Calculated properties

r2SCAN meta-GGA predicts that LaCu3Ni4O12 in Im-3 has a cell volume per atom of 9.4 Å3/atom. HSE06 hybrid DFT predicts that Rb$_{2}$CdGeTe$_{4}$ in I-42m, no. 121 has a theoretical band gap of 1.30 eV. r²SCAN+rVV10 gives Ni(NH$_{3}$)$_{2}$C$_{2}$O$_{4}$ in C2/c, no. 15 a max. atomic moment of 1.65 Bohr magnetons, a magnetic polarization J of 0.00 T and a ferromagnetic stabilization energy relative to the lowest competing magnetic order of -15 meV per magnetic atom. r2SCAN meta-GGA gives orthorhombic silver difluoride a max. atomic moment of 0.48 Bohr magnetons, a magnetic polarization J of 0.00 T and a ferromagnetic stabilization energy relative to the lowest competing magnetic order of -52 meV per magnetic atom. Measurements on it find an ordered moment of 0.7 μB (for Ag).